First-principles data

Compound  Symmetry  Method  Remark  Result  measured
AlBNSb  P-6m2  PBE+D3  -  C44 5.81 GPa; isotropic Poisson ratio (VRH) 0.292  -
fcc Ag  -  DFT (PBEsol)  -  C44 53.24 GPa; isotropic Poisson ratio (VRH) 0.366; isotropic aggregate V_P 3.916 km/s; aggregate shear-wave velocity V_S 1.800 km/s; Debye temperature from elastic constants 236.6 K  C44 46.1 GPa (fcc, 298 K), Poisson's ratio 0.37 (fcc, annealed), longitudinal speed of sound 3.6 km/s (approximate), transverse speed of sound 1.6 km/s (isotropic), Debye temperature 215 K (fcc, 298 K)
L10 NiFe  P4/mmm  CHGNet 0.3.0 (machine-learned potential)  -  C44 54.16 GPa; isotropic Poisson ratio (VRH) 0.376; isotropic aggregate V_P 4.118 km/s; aggregate shear-wave velocity V_S 1.838 km/s; Debye temperature from elastic constants 276.1 K  NiFe (alloy, Fm-3m): Debye temperature 419 K (from elastic constants, from low-temperature single-crystal elastic constants)
InGa3Se2S2  P3m1  PET-OMAD-S+D3(BJ) (machine-learned potential)  -  C44 12.75 GPa; isotropic Poisson ratio (VRH) 0.264  -
rock salt LaSe  -  DFT (LDA)  -  C44 13.01 GPa  -
Zn2SSe  P-4m2, No. 115  SevenNet-0 (machine-learned potential)  -  C44 35.37 GPa; isotropic Poisson ratio (VRH) 0.324; isotropic aggregate V_P 4.630 km/s; aggregate shear-wave velocity V_S 2.363 km/s; Debye temperature from elastic constants 281.8 K  -
In3GaSe3S  P3m1, No. 156  MACE-MPA-0+D3(BJ) (machine-learned potential)  -  C44 13.13 GPa  -
Bi3AlO6  R3  DFT (PBEsol)  doubtful: the cell is unstable against strain in DFT  C44 38.06 GPa; isotropic Poisson ratio (VRH) 0.374; isotropic aggregate V_P 4.122 km/s; aggregate shear-wave velocity V_S 1.849 km/s; Debye temperature from elastic constants 254.6 K  -
AuCuV2Se4  P-6m2, No. 187  PET-OMat-S (machine-learned potential)  -  C44 11.87 GPa  -
Ti4ZnSnC2  P-6m2, No. 187  PET-OMat-S (machine-learned potential)  -  C44 63.75 GPa  -
LuSc3O6  R3  MACE-MPA-0 (machine-learned potential)  -  C44 84.83 GPa  -
LiNiGa2  Fm-3m, No. 225  DFT (r2SCAN)  -  C44 95.38 GPa; isotropic Poisson ratio (VRH) 0.285; isotropic aggregate V_P 5.217 km/s; aggregate shear-wave velocity V_S 2.862 km/s; Debye temperature from elastic constants 409.3 K  -
Ba2PbMoO6  P4/mmm, No. 123  MACE-MPA-0 (machine-learned potential)  -  C44 45.98 GPa  -
MgCdZn2O4  P3m1, No. 156  MACE-MPA-0 (machine-learned potential)  -  C44 21.98 GPa; isotropic Poisson ratio (VRH) 0.374; isotropic aggregate V_P 5.392 km/s; aggregate shear-wave velocity V_S 2.419 km/s; Debye temperature from elastic constants 342.1 K  -
V2TiC3  P-3m1, No. 164  PET-MAD-S 1.6 (machine-learned potential)  -  C44 199.0 GPa  -
rock salt HfN  Fm-3m, No. 225  DFT (r2SCAN)  -  C44 130.4 GPa; isotropic Poisson ratio (VRH) 0.255; isotropic aggregate V_P 6.109 km/s; aggregate shear-wave velocity V_S 3.503 km/s; Debye temperature from elastic constants 513.5 K  C44 150 GPa (295 K, neutron scattering), Poisson's ratio 0.28 (sound velocity), Debye temperature 421 K (B1, calorimetric, computed per mole of metal atoms, not per mole of all atoms, low-temperature specific heat)
In2GaSb3  P3m1, No. 156  PET-MAD-S 1.6 (machine-learned potential)  -  C44 21.00 GPa  -
YScAlN3  P3m1  PET-OMat-S+D3(BJ) (machine-learned potential)  -  C44 123.7 GPa  -
AuAlSTe  R3m, No. 160  PET-OMAD-S (machine-learned potential)  -  C44 7.42 GPa  -
In2PSb  P-4m2, No. 115  PBE+D3  doubtful  C44 30.85 GPa; isotropic Poisson ratio (VRH) 0.300; empirically predicted hardness H_V 3.506 GPa; isotropic aggregate V_P 3.934 km/s; aggregate shear-wave velocity V_S 2.103 km/s; Debye temperature from elastic constants 224.5 K  -
PbRuO3  Pm-3m, No. 221  DFT (r2SCAN)  -  C44 68.25 GPa; largest atomic spin magnetic moment 1.172 μ_B; isotropic Poisson ratio (VRH) 0.304; isotropic aggregate V_P 5.612 km/s; aggregate shear-wave velocity V_S 2.978 km/s; Debye temperature from elastic constants 427.6 K  -
zinc blende CdSe  -  DFT (PBE)  -  C44 22.10 GPa  -
InGa2Sb3  P3m1, No. 156  PET-OMAD-S (machine-learned potential)  -  C44 19.63 GPa  -
ThZn2  P6/mmm, No. 191  PET-OMat-S (machine-learned potential)  -  C44 37.79 GPa; isotropic Poisson ratio (VRH) 0.287; isotropic aggregate V_P 3.603 km/s; aggregate shear-wave velocity V_S 1.969 km/s; Debye temperature from elastic constants 234.5 K  -
MnZnSe2  P-6m2  MACE-MPA-0 (machine-learned potential)  -  C44 20.46 GPa; isotropic Poisson ratio (VRH) 0.385; isotropic aggregate V_P 3.735 km/s; aggregate shear-wave velocity V_S 1.616 km/s; Debye temperature from elastic constants 189.2 K  -
Sn2CO2  I-4m2  MACE-MPA-0+D3(BJ) (machine-learned potential)  doubtful: the cell is unstable against strain in DFT  C44 10.27 GPa; isotropic Poisson ratio (VRH) 0.370  -
KLaSn2O6  P4/mmm  SevenNet-0+D3(BJ) (machine-learned potential)  -  C44 67.41 GPa; isotropic Poisson ratio (VRH) 0.275; isotropic aggregate V_P 6.229 km/s; aggregate shear-wave velocity V_S 3.470 km/s; Debye temperature from elastic constants 482.2 K  -
SiGe  P3m1, No. 156  PET-OMat-S (machine-learned potential)  -  C44 44.23 GPa  -
TaVCN  P4/mmm, No. 123  PET-MAD-S 1.6 (machine-learned potential)  -  C44 81.49 GPa; isotropic Poisson ratio (VRH) 0.305; isotropic aggregate V_P 6.564 km/s; aggregate shear-wave velocity V_S 3.477 km/s; Debye temperature from elastic constants 537.4 K  -
Ga5BN6  R3, No. 146  MACE-MPA-0+D3(BJ) (machine-learned potential)  -  C44 83.54 GPa; isotropic Poisson ratio (VRH) 0.257; empirically predicted hardness H_V 15.45 GPa; isotropic aggregate V_P 7.223 km/s; aggregate shear-wave velocity V_S 4.130 km/s; Debye temperature from elastic constants 629.3 K  -
CsCl-type LuMg  -  DFT (PBE)  -  C44 48.29 GPa; orientationally averaged unscreened plasma frequency 4.738 eV; ρ_0λ averaged over transport directions 10.13 10⁻¹⁶ Ω m²; isotropic Poisson ratio (VRH) 0.261  -
Ti7Cu3Al4  P4mm, No. 99  EAM (force field)  -  C44 42.30 GPa  -